Computed values

| formula | space group | system | method | remark | result | measured |
|---|---|---|---|---|---|---|
| cubic Cu7Ge | Fm-3m, cubic | - | DFT (r2SCAN) | - | formation enthalpy 0.0 eV per atom | - |
| rhombohedral Ba4BiO6 | R-3c, rhombohedral | - | DFT (r2SCAN) | the magnetic order is undecided | max. atomic moment 0.13 μB; magnetic polarization J 0.05 T; magnitude of the spin polarization at the Fermi level 48 % | - |
| hexagonal InMo3Se3 | P63/m, hexagonal | - | Meep, on r2SCAN+rVV10 | - | wire-grid extinction ratio (ER) at λ = 193 nm 15.9 dB; wire grid polarizer transmission (193 nm) 31 % | - |
| orthorhombic Fe5Pt | Cmmm, orthorhombic | (041) facet | DFT (r2SCAN) | - | E_vac − EF 4.1 eV | - |
| triclinic NaMn(CO3)2 | P-1, triclinic | - | r2SCAN+U | - | average volume per atom 10 Å³/atom | - |
| cubic Sc4PtCd | F-43m, cubic | - | DFT (r2SCAN) | - | max. atomic moment 0.23 μB; magnetic polarization J 0.12 T; magnitude of the spin polarization at the Fermi level 1 %; ferromagnetic stabilization energy relative to the lowest competing magnetic order 5 meV per magnetic atom | - |
| orthorhombic CaO3 | Aea2, orthorhombic | - | DFT (r2SCAN) | - | calculated Kane energy parameter of the lowest vertical band-to-band transition 0.00 eV | - |
| tetragonal thorium oxyselenide | P4/nmm, tetragonal | - | DFT (r2SCAN) | - | average volume per atom 19 Å³/atom | volume 18.88 Å³/atom (100 K, diffraction) |
| huntite-type gadolinium gallium borate | - | - | r2SCAN, with HSE06's ε∞ | - | maximum zone-center phonon frequency with LO-TO splitting 1447 cm⁻¹ | - |
| BaSrHfNbO6 | F-43m | (210) surface | DFT (r2SCAN) | - | surface energy per unit area 1.4 J/m2 | - |
| orthorhombic MgP2 | Pna21, orthorhombic | - | DFT (r2SCAN) | - | ρ 2.07 g/cm3; energy relative to the most stable decomposition products 63 meV atom⁻¹; cohesive energy 3.31 eV per atom | - |
| tetragonal MgCdSi2P4 | I-4, tetragonal | - | DD-r2SCANH with spin-orbit coupling | - | calculated band gap 2.2 eV | - |